{"compound": "CrPt5", "space_group": "Pm, no. 6", "method": "PET-OMat-S (machine-learned potential)", "volume [Å³ per atom]": 15.3}
{"compound": "Sn4Ge2S3Te3", "space_group": "P2/m, no. 10", "system": "at p = 6 GPa", "method": "vdW-DF3-opt2", "volume [Å³ per atom]": 24.4}
{"compound": "FeRhAg", "space_group": "P4/nmm, no. 129", "method": "MACE-MPA-0 (machine-learned potential)", "remark": "not the ground state", "volume [Å³ per atom]": 14.9}
{"compound": "pyrite IrO2", "method": "PBEsol", "volume [Å³ per atom]": 9.6, "experiment": "IrO2 (P42/mnm): volume = 10.68 Å³/atom (diffraction)"}
{"compound": "CaO", "method": "rev-vdW-DF2", "volume [Å³ per atom]": 14.0, "experiment": "volume = 13.95 Å³/atom (298 K, diffraction)"}
{"compound": "FePd4Ni4", "space_group": "I4/mmm", "system": "+3% biaxial strain in the (110) plane", "method": "PET-OMat-S (machine-learned potential)", "volume [Å³ per atom]": 13.3}
{"compound": "ordered Si0.5Sn0.5", "space_group": "P4122, no. 91", "method": "HSE06", "volume [Å³ per atom]": 26.8}
{"compound": "IrTl2BiO8", "space_group": "Cmmm, no. 65", "method": "PBEsol", "remark": "doubtful", "volume [Å³ per atom]": 13.7}
{"compound": "SnO", "space_group": "Pmn21, no. 31", "method": "MACE-MPA-0+D3(BJ) (machine-learned potential)", "volume [Å³ per atom]": 18.9, "experiment": "SnO (P4/nmm): volume = 17.46 Å³/atom (diffraction)"}
{"compound": "Ti5ZnTl2", "space_group": "I4/mmm, no. 139", "method": "PBEsol", "volume [Å³ per atom]": 17.5}
{"compound": "CdInAsS", "space_group": "R3m, no. 160", "method": "PBEsol", "volume [Å³ per atom]": 26.6}
{"compound": "HfZrCo2Pt2Zn2", "space_group": "P-4m2, no. 115", "method": "PBEsol", "volume [Å³ per atom]": 14.8}
{"compound": "BaPb2Nb2O8", "space_group": "R3m, no. 160", "method": "r²SCAN", "volume [Å³ per atom]": 17.0}
{"compound": "La2Zr2Se7", "space_group": "Fd-3m, no. 227", "method": "SevenNet-l3i5 (machine-learned potential)", "volume [Å³ per atom]": 29.0}
{"compound": "Al3NbMo4", "space_group": "P4/mmm, no. 123", "method": "PBEsol", "volume [Å³ per atom]": 15.5}
{"compound": "PtCu5", "space_group": "P2/m, no. 10", "method": "vdW-DF2", "volume [Å³ per atom]": 14.0}